formula	space group	theory	result	experimental value
MnSb2O6	P42/mnm	r2SCANh	volume 11.6 Å³/atom	MnSb2O6 (P321): volume = 11.73 Å³/atom (diffraction)
V6O13	Cm	r2SCAN	largest atomic moment 0.96 μB; lead of parallel spins over the best other order 31 meV per magnetic atom	-